Computed values

DFT (PBE) gives a neutral Pt vacancy in PtCuAl3 (P3m1) (under +2% of biaxial strain in the (0001) plane, 45-atom cell) an avg. 1NN radial relaxation around the defect (+ outward, − inward) of -0.078 Å and a largest atomic shift in the host crystal of 0.224 Å.
HSE06@PBE gives a neutral Al-on-In antisite in Y2AlInN4 (R3m) (32-atom cell) a theoretical widest DOS gap near the Fermi level E_F of 2.087 eV and a theoretical E_LUMO − E_HOMO of 2.087 eV.
HSE06 hybrid DFT predicts that the (100) facet of ZrS2 (zirconium disulfide) (Pca21, no. 29) (film 9.6 angstroms in thickness) has an ionisation energy of 4.8 eV. Experiment gives ZrS2 (P-3m1) an ionisation energy of 6.9 eV (single crystal, (001) face, photoemission threshold).
DFT (PBEsol) predicts that Zr2AlN MAX phase (10-10) (film 11.3 angstroms in thickness) has a theoretical VBM–CBM gap of 0.0 eV.
DFT-LDA gives ordered Sc0.6Al0.2In0.2N (Imm2, no. 44) a directionally averaged hole effective mass (harmonic mean) of 0.492 mₑ and a ΔH_mix relative to Sc3In2N5 (Immm) and Sc3Al2N5 (Immm) of 9.266 meV/atom.
rev-vdW-DF2 gives a vanadium dopant on a W site in ordered W0.5Mo0.5SeS (P-6m2, no. 187) (1 in every 4 substituted) an a of 3.240 Å, a cell parameter along the c axis of 12.53 Å, a ⟨d⟩ from the doped site to its 6 NNs of 2.379 Å and a change in average atomic volume of -1.154 %.
DFT (PBE) gives ordered Ba0.5Sr0.5 (Pm-3m, no. 221) a compression modulus of 10 GPa.
SCAN predicts that Hf3ZrSn2O2 (C2) (remark: doubtful: it includes the strain energy of another functional's geometry) has a ΔH_mix relative to Hf3Zr3O2 (P321) and Hf3Sn3O2 (P321) of -73.87 meV/atom.